How well do first-principles methods describe ThGa2 (P6/mmm)?

### Lattice constant a
| source | value | notes |
|---|---|---|
| r²SCAN | 4.236 Å | calculated |
| GGA-PBEsol | 4.22 Å | calculated |
| measured | 4.249 Å | diffraction |

### Volume
| source | value | notes |
|---|---|---|
| GGA-PBE | 22.41 Å³/atom | calculated |
| GGA-PBEsol | 21.55 Å³/atom | calculated |
| r²SCAN | 22.19 Å³/atom | calculated |
| LDA | 21.11 Å³/atom | calculated |
| PET-OMat-S (machine-learned potential) | 22.38 Å³/atom | calculated |
| r2SCAN+rVV10 | 21.95 Å³/atom | calculated |
| measured | 22.17 Å³/atom | diffraction |

### Lattice constant c
| source | value | notes |
|---|---|---|
| r²SCAN | 4.286 Å | calculated |
| GGA-PBEsol | 4.192 Å | calculated |
| measured | 4.253 Å | diffraction |